Calculated properties

ThCo2H2 [P6/mmm] / PBEsol / incompressibility 161 GPa
face-centered cubic Ag / PBEsol / incompressibility 120 GPa; vs experimental value: bulk modulus 103 GPa (fcc, isothermal)
NaScZn4P4 [P2/m] / r²SCAN / incompressibility 77 GPa
Ru5Pt [P-6m2] / PET-OMat-S (machine-learned potential) / incompressibility 284 GPa
LuDyFe4 [F-43m] / MACE-MPA-0 (machine-learned potential) / incompressibility 103 GPa
W3MoTe8 [Pmm2] / MACE-MPA-0+D3(BJ) (machine-learned potential) / incompressibility 45 GPa
In3PAsSb [Cm] / PBE+D4 / incompressibility 52 GPa
Ga5InAs6 [P3m1] / PBEsol / incompressibility 66 GPa
NbBi [I4_1md] / LAK / incompressibility 99 GPa
BAlSb2 [R3m] / PBE / incompressibility 62 GPa
L12 YPd3 / PET-OMat-S (machine-learned potential) / incompressibility 120 GPa
Sc2GaAlO6 [R3] / MACE-MPA-0 (machine-learned potential) / incompressibility 175 GPa
wurtzite CdO / MACE-MPA-0 (machine-learned potential) / incompressibility 91 GPa; vs experimental value: CdO (Fm-3m): bulk modulus 147 GPa (powder, high-pressure X-ray diffraction)
NbC [P-6m2] / MACE-MPA-0 (machine-learned potential) / incompressibility 339 GPa; vs experimental value: NbC (NaCl type, Fm-3m): bulk modulus 311 GPa
NbAl5 [P-3m1] / PBEsol / incompressibility 96 GPa
Lu4Ti3O12 [R-3] / SevenNet-0+D3(BJ) (machine-learned potential) / incompressibility 156 GPa
PtGe4 [Ccce] / PET-MAD-S 1.6 (machine-learned potential) / incompressibility 92 GPa
RuAl2 [Fddd] / PET-OMat-S (machine-learned potential) / incompressibility 164 GPa
InGa2AlO6 [R3] / PBEsol / incompressibility 205 GPa
LiCl [P6_3mc] / PBEsol / incompressibility 26 GPa; vs experimental value: LiCl (Fm-3m): bulk modulus 35.4 GPa (4.2 K)
BP [R-3m] / GFN1-xTB (tight binding) / incompressibility 163 GPa; vs experimental value: BP (zinc blende, F-43m): bulk modulus 173 GPa (elastic measurements)
Pb2ScTaS6 [C2/m] / SevenNet-l3i5 (machine-learned potential) / incompressibility 66 GPa
Ga3ScAl2N6 [P31m] / PET-OMat-S (machine-learned potential) / incompressibility 169 GPa
Li2PtO2 [Immm] / MACE-MPA-0 (machine-learned potential) / incompressibility 101 GPa